Computed values

| crystal | symmetry | system | theory | remark | result | measured |
|---|---|---|---|---|---|---|
| triclinic ordered Ga0.5Al1.5S3 | P1 | - | r2SCAN | - | B0 37 GPa | - |
| rhombohedral AuMg3RbTe4 | R-3m | - | HSEsol | without LO-TO splitting | highest phonon wavenumber at q = 0 (without LO–TO splitting) 286 cm⁻¹ | - |
| orthorhombic HfOBr2 | Immm | - | r2SCAN | - | B0 32 GPa | - |
| orthorhombic WV2Hf2O12(100) slab | Pbcn | - | r2SCAN | - | surface energy per unit area 0.65 J/m2 | - |
| monoclinic V7Ta5O24 | Pm | - | r²SCAN+U | the magnetic order is undecided | maximum atomic magnetic moment μ_max 1.53 Bohr magnetons; μ_0M_s 0.00 T; energy by which FM order is favored over the best competing order 0.0 meV per magnetic atom | - |
| triclinic Ti3CrCu3HoO12 | P1 | - | r²SCAN+U | - | E_f -2.48 eV/atom | - |
| triclinic Hf5Ca2O12 | P1 | - | r²SCAN with independent particles and HSE06's gap | - | constringence 48.8; spread in the absorption edge across light polarizations 0.06 eV; independent-particle electronic dielectric constant 3.92; optical absorption coefficient α at 589 nm 0.00 per μm | - |
| tetragonal ZnCd2Hg2Te5 | I-4m2 | - | strained cells' levels (r²SCAN, without spin-orbit coupling) | - | conduction-band deformation potential 5.6 eV | - |
| Pt2SnO6 | P-31m | - | r2SCAN | - | volume per atom 11.2 Å³ per atom | - |
| Al10Si2O19 | Pm | - | r2SCAN | - | E_f -3.18 eV/atom | - |
| tetragonal Be18Si5C14 | P-4m2 | - | r2SCAN | - | total magnetic moment per atom 0.00 Bohr magnetons per atom | - |
| monoclinic TaCrO4 | P2/m | - | r²SCAN+U | - | computed band-gap energy 1.72 eV | TaCrO4 (alloy, P42/mnm): band gap = 2.82 eV (UV-vis diffuse reflectance) |
| hexagonal NbNaO2 | P6_3/mmc | - | r²SCAN with independent particles and HSE06's gap, at 589 nm | - | birefringence Δn at 589 nm for a photon energy below the direct gap 1.365; refractive index at 589 nm (for photon energies below the direct gap) 3.06 | - |
| cubic Cu12K14O13 | Pm-3m | - | r²SCAN+U | - | E_f -1.13 eV/atom | - |
| InGa3N4 | Pmn21 | - | HSE06 | - | volume per atom 12.3 Å³ per atom | - |
| monoclinic Ta5Se8 | C2/m | - | r²SCAN+rVV10 | - | B0 70 GPa | - |
| MgZr2N3 | C2/m | - | r2SCAN | - | shear elastic modulus 154 GPa; Young's modulus 375 GPa | - |
| Dy2Fe2Te | P63/mmc | - | r2SCAN | 4f moments left out | maximum atomic magnetic moment μ_max 1.88 Bohr magnetons; μ_0M_s 0.00 T; spin polarization ratio at the Fermi energy (absolute value) 0.00 %; energy by which FM order is favored over the best competing order -7 meV per magnetic atom | - |
| orthorhombic Pt3ZnO6 | Cmmm | - | r2SCAN | - | volume per atom 11.2 Å³ per atom | - |
| cubic InZn2Ta3C | Fd-3m | - | r2SCAN | - | volume per atom 15.1 Å³ per atom | - |
| SiS2 | I-43m | - | r2SCAN | - | B0 23 GPa | - |
| CuP2 | P21/c | (111) surface | r2SCAN | - | surface energy per unit area 0.77 J/m2 | - |
| tetragonal V3Zn2Pb2NaO12 | I4_1/acd | - | r²SCAN+U | - | crystallographic density Dx 5.89 g/cm³; formation energy with respect to competing phases -10 meV/atom | - |
| trigonal GeP2 | P-3m1 | - | optB86b-vdW | - | volume per atom 16.4 Å³ per atom | - |
| cubic Cu4MnGd | F-43m | - | r2SCAN | the magnetic order is undecided | maximum atomic magnetic moment μ_max 7.10 Bohr magnetons; μ_0M_s 0.00 T; spin polarization ratio at the Fermi energy (absolute value) 0.00 %; energy by which FM order is favored over the best competing order -16 meV per magnetic atom | - |
| BiAs | Fm-3m | - | r²SCAN+rVV10 | - | E_f 0.01 eV/atom | - |
| rhombohedral InZn | R-3m | - | r²SCAN+rVV10 | - | shear elastic modulus 22 GPa; Young's modulus 59 GPa | - |
| tetragonal SnGa2CdP4 | I-4 | - | r²SCAN+rVV10 | - | total magnetic moment per atom 0.00 Bohr magnetons per atom | - |
| Rb2PrSbSe4 | P21/m | - | r²SCAN+rVV10 | - | E_f -1.39 eV/atom | - |
| orthorhombic ThTe2S | Cmcm | - | r²SCAN+rVV10 | - | volume per atom 28.0 Å³ per atom | - |
| tetragonal Al2FeO4 | I4_1/amd | - | r²SCAN+U | - | crystallographic density Dx 4.26 g/cm³; formation energy with respect to competing phases -7 meV/atom | Al2FeO4 (cubic, Fd-3m): density = 4.35 g/cm³ (theoretical density) |
| γ′-GaSe | - | - | r²SCAN+rVV10 | - | shear elastic modulus 20 GPa; Young's modulus 50 GPa | - |